Crystal, Space group, System, Method, Remark, Result, measured
Au-Pd-Cu-In compound Au2PdCuIn2, "P-4m2, No. 115", -, PBEsol, -, DOS near EF (about ±0.2 eV) 0.360 states/eV per atom; stiffness matrix element C11 103.1 GPa; stiffness matrix element C12 110.0 GPa; stiffness matrix element C13 96.42 GPa; stiffness matrix element C33 148.8 GPa; stiffness matrix element C44 35.12 GPa, -
Ca2Au2SeTeF2, P4mm, on the lattice of Ca2Ag2SeTeF2, HSE06, -, calculated bandgap 1.01 eV, -
Y-Co-Ni-Pd compound Y6Co4NiPd, "I4/mmm, No. 139", under uniaxial strain of -2.4% in the [100] direction, HISS, -, magnetization M 0.20 μ_B/atom, -
BC8 silicon, -, under uniaxial strain of -1.2% in the [111] direction, LDA, -, volume per atom 17.8 Å^3/atom, unstrained Si (Ia-3): volume = 18.26 Å³/atom (diffraction)
Pd5AlGe, P4/mmm, -, r2SCAN, -, volume per atom 15.3 Å^3/atom, -
Fe-Ir compound FeIr3, "P63/mmc, No. 194", -, HSE06, not the ground state, magnetization M 0.95 μ_B/atom, -
TiRh5, Cmmm, at 10 GPa, r2SCAN, -, DOS near EF (about ±0.2 eV) 0.976 states/eV per atom, -
cesium rubidium gold bromide (CsRb5Au2Br4), "C2/m, No. 12", -1% (001) biaxial strain, HSE06, -, calculated direct band gap 3.764 eV, -
rubidium silver rhodium fluoride (Rb2AgRhF6), "Fm-3m, No. 225", -, rev-vdW-DF2, -, formation enthalpy -2.08 eV per atom, -
SbS2, "C2/m, No. 12", +1% (001) biaxial strain, r2SCAN+D3(BJ), -, strain energy per atom 1.331 meV/atom; half-trace of the in-plane stress tensor (compression negative) 0.900 GPa, -
BeCu2BrCl3, "Cm, No. 8", -1.6% (010) biaxial strain, PET-OMat-S (machine-learned potential), -, strain energy per atom 1.807 meV/atom; half-trace of the in-plane stress tensor (compression negative) -0.825 GPa, -
In2Al5P3As4, R3m, -1.5% uniaxial strain along [0001], HSE06, -, calculated direct band gap 2.398 eV, -
scandium indium aluminum nitride (ScInAl2N4), "P2/m, No. 10", pressurized to 2 GPa, MS2, -, volume per atom 10.0 Å^3/atom, -
hafnium titanium sulfide (HfTi2S6), "P-31m, No. 162", constrained to the HfNb2S6 lattice, r2SCAN+D3(BJ), -, lowest zone-center optical phonon frequency (negative if imaginary) 72.48 cm^-1, -
Mg-Hf-Zn compound MgHfZn4, "P6/mmm, No. 191", -, HSE06, doubtful: it includes the strain energy of another functional's geometry, formation enthalpy -0.20 eV per atom, -
hexabromodisilane, "R-3, No. 148", pressurized to 4 GPa, SevenNet-l3i5+D3(BJ) (machine-learned potential), without LO-TO splitting, highest phonon wavenumber at q = 0 (without LO–TO splitting) 605 cm^-1, -